Computed values

| compound | space group | system | theory | remark | result | observed |
|---|---|---|---|---|---|---|
| Sr3SeTe2(0 1 0) | Immm | 13.0 Å thick film | SevenNet-0 (machine-learned potential) | - | γ_surf 0.24 J m-2 | - |
| Mg4Pd2Ag3(10-10) | P-3m1 | 3.9 Å thick film | AM05 | doubtful: it includes the strain energy of another functional's geometry | γ_surf 1.32 J m-2 | - |
| Ba3SiO(0 0 1) | Pnma | 7.4 Å thick film | hybrid DFT (HSE06) | - | calculated band-gap energy 0.38 eV | bulk Ba3SiO (orthorhombic inverse perovskite, Pnma): band gap 0.62 eV (ceramic, 300 K, diffuse reflectance) |
| Hf6VAs2 | P-62m | - | DFT (PBEsol) | without LO-TO splitting | top zone-centre optical mode 297 cm^-1 | - |